First-principles data

HSE06 predicts that the (100) surface of Ba2MgB2S6 (C2/m) (9.9 Å film) has a calculated smallest direct gap of 2.753 eV.
HSE12 gives AgCd2GaS4 (I-42m) a calculated smallest direct gap of 2.436 eV. In experiments on AgCd2GaS4 (Pmn21), the band gap is 2.28 eV (single crystal, 297 K, optical absorption edge).
PBEsol predicts that a (100)-oriented tetragonal Ga2In3P5 surface (I-4m2) (film 6.0 angstroms in thickness) has a calculated smallest direct gap of 0.836 eV.
LDA predicts that an atomically thin sheet of monoclinic Pb2SrO2Cl2 (C2/m) (N = 3 layers) has a calculated smallest direct gap of 2.553 eV.
HSE03 gives orthorhombic InScTe3 (Cmc21) a calculated smallest direct gap of 1.091 eV and a harmonic mean of the directional hole effective masses of 0.388 mₑ.
HSE06 gives Pb3Sn2SeTe4 (I4/mmm) a calculated smallest direct gap of 0.334 eV.
HSE06 predicts that rhombohedral Ga4CdSb4S (R3m) has a calculated smallest direct gap of 0.764 eV.
r2SCAN+D4 predicts that rhombohedral Li2SeI6 (R-3) has a calculated smallest direct gap of 1.940 eV.